Computed values

NaSb (P21/c) | OFR2 | lattice constant a 6.697 Å | b-axis length 6.256 Å | unit cell dimension c 12.269 Å | beta 117.41 degrees [experimental value: a = 6.8, b = 6.34, c = 12.48 Å (experimental cell quoted from Crystal Structures 1, on the paper's own axes)]
rock-salt calcium monotelluride (Fm-3m, No. 225) | r2SCAN | lattice constant a 6.387 Å [experimental value: a = 6.348 Å (rock-salt)]